Simulation summary

compound  space group  system  method  remark  result  measured
Ga7P2As5  #8  -  M08-HX  -  theoretical widest DOS gap near the Fermi level E_F 3.861 eV; theoretical highest occupied to lowest unoccupied eigenvalue gap 3.861 eV  -
Sr2Pd3Ge  #166  neutral V_Ge defect, pure-element reservoirs, 24-atom supercell  optB88-vdW  doubtful: it includes the strain energy of another functional's geometry  ΔE_f 2.06 eV  -
Ba4Ag2Ga  R-3m  Cd substituting for Ag, 1 in 8  PBEsol  -  near-Fermi-level density of states (DOS, window half-width ≈ 0.4 eV) 0.814 states/eV per atom  -
(110)-oriented MnBiO4 surface  #141  5.1 Å thick film  HISS  -  theoretical band gap E_g 2.27 eV  -
(100)-oriented BaZnAlSi2 surface  #119  4.4 Å thick film  HSE06  -  near-Fermi-level density of states (DOS, window half-width ≈ 0.2 eV) 0.724 states/eV per atom  -
La2PdNi3As4  P-4m2  neutral La vacancy, 30-atom cell, from the pure elements  HSE06  doubtful: it includes the strain energy of another functional's geometry  ΔE_f 5.32 eV  -
ScZrRuAg  P4mm  (110) surface, 4.5 Å film  r²SCAN  -  work function Φ 3.65 eV  -
Ba2Y2TeSe3H2  Fmmm  -  HSE06  -  atomic volume 27.6 Å³ per atom  -
(110)-oriented Sr3MgIn2 surface  #123  8.6 Å thick film  r2SCAN+SOC  -  work function Φ 3.12 eV  -
CaLaNiCu  Amm2  (110) surface, 4.3 Å film  PBEsol  -  theoretical band gap E_g 0.00 eV  -
Zr2Ta3Si4  P21/c  -  MACE-MPA-0 (machine-learned potential)  -  heat of formation -0.81 eV atom⁻¹  -
(001)-oriented MgH2OCl2 surface  #62  16.9 Å thick film  HSE06  -  E_surf 0.95 J/m2  -
Ti2MoAu  Fm-3m  (110) surface, 8.9 Å film  optB88-vdW  doubtful: it includes the strain energy of another functional's geometry  E_surf 2.11 J/m2  -
ZrTi2TaGe2  #99  -  optB88-vdW  -  near-Fermi-level density of states (DOS, window half-width ≈ 0.4 eV) 0.723 states/eV per atom  -
ordered CuIn1.5Ga0.5  #115  Sn_In defect (site 2 of 3), 1/12 substitution  PBEsol  -  near-Fermi-level density of states (DOS, window half-width ≈ 0.4 eV) 0.314 states/eV per atom  -
TaVMo2O11  R3m  -  SevenNet-0+D3(BJ) (machine-learned potential)  without LO-TO splitting  top zone-centre optical mode 979 1/cm  -
NpS  #221  neutral V_Np defect, 32-site supercell  LDA  -  near-Fermi-level density of states (DOS, window half-width ≈ 0.4 eV) 2.431 states/eV per atom; near-E_F spin polarization 79.98 %; M_tot per cell 64.83 μ_B; maximum atom-resolved spin moment 3.676 μ_B  -
CuTe2Se2  #2  -  PBEsol  -  near-Fermi-level density of states (DOS, window half-width ≈ 0.4 eV) 0.412 states/eV per atom  -
(110)-oriented HfPd2Ag surface  #123  9.6 Å thick film  PBEsol  -  near-Fermi-level density of states (DOS, window half-width ≈ 0.2 eV) 0.428 states/eV per atom  -
ZrMn6AlIn4Sn  #187  -  PBEsol  -  heat of formation 0.02 eV atom⁻¹  -
(110)-oriented Ti2TaFe surface  #123  12.6 Å thick film  PBEsol  -  work function Φ 4.34 eV  -
Ge4Si9C  #8  -  HSE06  -  heat of formation 0.12 eV atom⁻¹  -
La3AlO  #221  neutral H_i defect, pure-element reservoirs, 40-atom supercell  MACE-MPA-0 (machine-learned potential)  -  ΔE_f -0.30 eV  -
GdVO4  I41/a  (001) surface, 5.6 Å film  r²SCAN  -  ionisation energy 7.45 eV  -
(010)-oriented BaFeN3 surface  #12  4.4 Å thick film  r²SCAN  -  net magnetization 0.20 μB per atom  -
TlHfS2Cl  #11  -  PBEsol  -  theoretical smallest direct gap 1.173 eV  -
Ba2CuWO6  #139  neutral F_i defect, pure-element reservoirs, 30-atom supercell  r²SCAN  -  ΔE_f -0.07 eV  -
PbCdSnS3  #156  neutral Cd_Pb defect, pure-element reservoirs, 24-atom supercell  WC  doubtful: it includes the strain energy of another functional's geometry  ΔE_f 0.30 eV  -
smirnite (Bi2TeO5)  -  -  HSE06+D3(BJ)  -  theoretical widest DOS gap near the Fermi level E_F 3.155 eV; theoretical highest occupied to lowest unoccupied eigenvalue gap 3.155 eV  band gap 3.21 eV
Sr2PtAl  R3m  -  MS-B86bl  -  near-Fermi-level density of states (DOS, window half-width ≈ 0.2 eV) 0.802 states/eV per atom; Fermi-surface average of v_F 4.326 10⁵ m/s  -
Mg4La2PtCu  #38  -  HSE06  doubtful: it includes the strain energy of another functional's geometry  heat of formation -0.50 eV atom⁻¹  -
MoGaO4  I41md  -  HSE06  -  theoretical band gap E_g 2.04 eV  -